DFT results

Within GGA-PBEsol, alpha-Li₃AlH₆ (uniaxial strain ∥ [0001]: +3%) is found to have a volume of 8.7 Å³/atom. Experiment gives unstrained Li3AlH6 (R-3) a volume of 8.94 Å³/atom (diffraction).